First-principles data

When vacancy-ordered double perovskite Rb2PdCl6 is calculated with LDA, the volume is 24.1 Å3/atom. Experimentally, it has a volume of 27.69 Å³/atom (diffraction).
We ran HSE06 on substitutional fluorine on the oxygen site in stishovite (SiO2) (P42/mnm, No. 136) (dopant: F, 12.5%) and found that its theoretical maximum gap around the Fermi energy is 3.963 eV, its theoretical gap between the highest occupied and lowest unoccupied levels is 0.127 eV, its total magnetic moment per cell is 0.996 μ_B and its largest on-site spin moment is 0.370 μ_B. As measured, undoped SiO2 (P42/mnm) has an optical gap of 8.75 eV (single crystal, 290 K, optical absorption threshold).
When the (001) surface plane of delta-TiN (8.3 Å thick layer) is calculated with rev-vdW-DF2, the theoretical E_g is 0.00 eV. In the lab, bulk TiN (rock-salt (B1), Fm-3m) shows a band gap of 0 eV (a metal, no gap).
We ran PBE on the (0001) surface of Fe2O3 (R-3c) (8.9 Å film) (remark: doubtful) and found that its min. internuclear distance is 1.829 Å.